Within r2SCAN+D3(BJ), C7H4Br2O (space group P21/m, monoclinic) is found to have a theoretical minimum direct band gap of 2.327 eV.
Within GW (G0W0 from r2SCAN), AgNCO (space group R3m, rhombohedral) is found to have a theoretical minimum direct band gap of 4.109 eV.
Within r2SCAN0, chalcopyrite copper indium telluride ((001) plane strained biaxially by +1%) is found to have a theoretical minimum direct band gap of 1.808 eV. Experimentally, unstrained CuInTe2 (I-42d) has a band gap of 0.95 eV.
Within DD-RSH-CAM, NaCaPbNbO6 (space group F-43m, cubic) (lattice fixed to that of NaSrPbNbO6) is found to have a theoretical minimum direct band gap of 4.462 eV.
Within HSE06+D3, C3ClN (space group P21/m, monoclinic) (at 3 gigapascals) is found to have a theoretical minimum direct band gap of 4.721 eV.
HgIn4P4Te (space group R3m) was studied in HSEsol, where its theoretical minimum direct band gap equals 0.234 eV.
chalcopyrite MgSiP2 (space group I-42d) (-4.5% uniaxial strain along [110], other dimensions held) was studied in B1WC, where its theoretical minimum direct band gap equals 2.004 eV. As measured, unstrained MgSiP2 (chalcopyrite, I-42d) has a band gap of 2.34 eV (UV-vis-NIR transmittance).
LaCN2Cl (space group P21/m, monoclinic) ((001) plane strained biaxially by -3.6%) was studied in PBEsol, where its theoretical minimum direct band gap equals 3.655 eV.
Within r²SCAN, Cs2RbKCd4P4 (space group C2/m) (-2% biaxial strain in the (010) plane) is found to have a theoretical minimum direct band gap of 0.672 eV.
Within LDA, MgCd3S2TeSe (space group Pm, monoclinic) (lattice fixed to that of MgZn3S2TeSe) is found to have a theoretical minimum direct band gap of 0.986 eV.
Within HISS, C12H4F4At2O2 (space group P-1, triclinic) is found to have a theoretical minimum direct band gap of 2.223 eV.
Sn3Ge3Se5Te (space group P4mm) (+1.6% biaxial strain in the (001) plane, other dimensions held) was studied in HSE06, where its theoretical minimum direct band gap equals 0.625 eV, its elastic strain energy equals 5.240 meV per atom and its avg. in-plane stress (+ = tension) equals 2.046 GPa.
strontium peroxide (SrO2) (space group Pnma, orthorhombic) (+1.5% (010) biaxial strain, out-of-plane dimension fixed) was studied in DD-r2SCANH, where its theoretical minimum direct band gap equals 6.692 eV.
Within HSE06, Li2O (space group Pnma) (-3% biaxial strain in the (100) plane) is found to have a theoretical minimum direct band gap of 8.146 eV, a harmonic average of the effective mass of holes over crystal directions of 1.395 m_0, an elastic strain energy of 9.390 meV per atom and an avg. in-plane stress (+ = tension) of -6.878 GPa.
HfSiO4 (space group F-43m) was studied in evGW0@r2SCAN, where its theoretical minimum direct band gap equals 7.436 eV.
Within HSE06+D3(BJ), C9H5N (space group P-1, triclinic) ((001) plane strained biaxially by +0.75%) is found to have a theoretical minimum direct band gap of 3.901 eV and a harmonic average of the effective mass of holes over crystal directions of 2.789 m_0.
LaInCdTeSe2 (space group Pm) was studied in SOGGA, where its theoretical minimum direct band gap equals 1.243 eV.
Within TASK, NaLiZnS2 (space group P3m1, trigonal) (+1.5% (0001) biaxial strain, out-of-plane dimension fixed) is found to have a theoretical minimum direct band gap of 3.398 eV. Experiment gives unstrained NaLiZnS2 (alloy, P-3m1) a band gap of 3.41 eV (UV-Vis transmission).
Within r²SCAN, MgHg4SeTe4 (space group Imm2, orthorhombic) (remark: doubtful: the gap is so narrow that the bands may be crossed or inverted) is found to have a theoretical minimum direct band gap of 0.021 eV.
Within SOGGA, C22H10Cl4N2 (space group P-1, triclinic) is found to have a theoretical minimum direct band gap of 1.409 eV.
Within PBEsol, Sc5AgS8 (space group F-43m, cubic) ((111) plane strained biaxially by -0.5%) is found to have a theoretical minimum direct band gap of 1.267 eV.
Within GLLB-SC, C4H10 (space group P21/c, monoclinic) (at 2 gigapascals) is found to have a theoretical minimum direct band gap of 11.40 eV.
Within HSE06, stannite-type Cu2HgGeS4 ((100) plane strained biaxially by +1%) is found to have a theoretical minimum direct band gap of 1.165 eV, an elastic strain energy of 0.983 meV per atom and an avg. in-plane stress (+ = tension) of 0.784 GPa. In experiments on unstrained Cu2HgGeS4 (high-temperature orthorhombic, Pmn21), the band gap is 1.6 eV.
Within HSE06, Cd2Zn2Se3Te (space group C2, monoclinic) ((001) plane strained biaxially by -1%) is found to have a theoretical minimum direct band gap of 1.756 eV, an elastic strain energy of 1.490 meV per atom and an avg. in-plane stress (+ = tension) of -0.764 GPa.
Within r²SCAN, gallium niobate (GaNbO4) (space group C2/m, monoclinic) is found to have a theoretical minimum direct band gap of 4.296 eV.
Within PBEsol, In4Ga3P3As4 (space group R3m) (at 1.5 GPa) (remark: doubtful: the gap is so narrow that the bands may be crossed or inverted) is found to have a theoretical minimum direct band gap of 0.018 eV.
CsIF2 (space group R-3m, rhombohedral) was studied in DD-r2SCANH, where its theoretical minimum direct band gap equals 6.254 eV.
In2Ga3P4Sb (space group Cm, monoclinic) was studied in HSE06, where its theoretical minimum direct band gap equals 1.456 eV.
Within HSE12, antimony(III) fluoride (SbF3) (space group P63, hexagonal) (at 4 gigapascals) is found to have a theoretical minimum direct band gap of 6.514 eV.
Within DD-RSH-CAM, 4H-tin(IV) sulfide (at 6 gigapascals) is found to have a theoretical minimum direct band gap of 2.280 eV and a median energy of optical transitions of 6.406 eV. Measurements on SnS2 (CdI2 type (C6), P-3m1) at ambient pressure find a smallest direct gap of 2.88 eV (direct transition, optical absorption).
Within HSE06@PBE, CaZn2O3 (space group P3m1, trigonal) (at 3 gigapascals) is found to have a theoretical minimum direct band gap of 3.039 eV.
Within HSE06+D3(BJ), AsSCl (space group P-1, triclinic) (lattice fixed to that of AsSBr) is found to have a theoretical minimum direct band gap of 2.821 eV.